SrTi2SnO6 (#123), pressurized to 4.5 GPa | HSE06 | calculated band gap: 2.52 eV
B1 zinc oxide, +1% (001) biaxial strain, out-of-plane dimension fixed | WC | calculated smallest direct gap: 2.061 eV [expt.: unstrained ZnO (P63mc): band gap 3.28 eV (powder, 300 K, photoluminescence)]
Co3Ag3Sb2 (#99) | MACE-MPA-0 (machine-learned potential) | formation energy: 0.14 eV/atom
ZrSi2N4 (#6), -2.4% [010] uniaxial strain | LDA | calculated band gap: 1.78 eV
ordered HgS0.2Te0.8 (#139) | PBE | density: 9.197 g/cm³ | mean distance to the nearest neighbour: 2.894 Å | lattice constant a: 4.279 Å | lattice constant c: 30.48 Å | mean distance from the Hg site to its 6 nearest neighbours: 3.035 Å
Nb2AsP (Imm2) | PBEsol | volume: 16.3 Å³/atom
Fe3SSe2 (#129), biaxially strained by +1.6% in the (001) plane | rev-vdW-DF2 | density of states within about 0.4 eV of the Fermi level: 0.698 states/eV per atom | largest spin moment on one atom: 0.005 μB | energy relative to the unstrained cell: 4.635 meV/atom | mean in-plane stress, positive in tension: 2.743 GPa
orthorhombic La2TiO5, +2.4% [100] uniaxial strain | r²SCAN | energy relative to the unstrained cell: 3.132 meV/atom | uniaxial stress, positive in tension: 2.900 GPa
CrVO4-type PVO4 (#63), uniaxial ε_[100] = -3.6%, ε_⊥ = 0 | PBEsol (remark: not the ground state) | largest spin moment on one atom: 1.498 μB [expt.: unstrained PVO4 (Cmcm): ordered moment 0.8 μB (for V, 2 K, neutron powder diffraction)]
ordered In0.375Al0.625N (#8) | PET-OMat-S (machine-learned potential) | formation energy: -0.82 eV/atom
B1 chromium nitride | PBEsol (remark: not the ground state) | density of states within about 0.2 eV of the Fermi level: 1.198 states/eV per atom | mean Fermi velocity: 2.441 10⁵ m/s | spin polarisation near the Fermi level: 59.00 % | shear modulus (Hill average): 94.67 GPa | Young's modulus (Hill average): 244.0 GPa | elastic constant C12: 79.77 GPa [expt.: Young's modulus 400 GPa (298 K)]
Tl2BiAsSnS6 (P3), on the lattice of K2BiAsSnS6 | LDA | hole mass (harmonic mean over directions): 0.891 m_e
LaLuAl2O6 (#121), +2.4% (100) biaxial strain, out-of-plane dimension fixed | r²SCAN | calculated band gap: 4.23 eV
Fe2InO4 (#166), biaxially strained by -1.5% in the (0001) plane | PBEsol | density of states within about 0.2 eV of the Fermi level: 0.550 states/eV per atom | spin polarisation near the Fermi level: -78.47 % | largest spin moment on one atom: 3.793 μB | energy relative to the unstrained cell: 5.511 meV/atom | mean in-plane stress, positive in tension: -4.650 GPa
Pt3Rh (#65) | PBEsol | volume: 14.6 Å³/atom
ordered Hg0.5Zn0.5Te (#156) | PBE0 | calculated band gap: 1.27 eV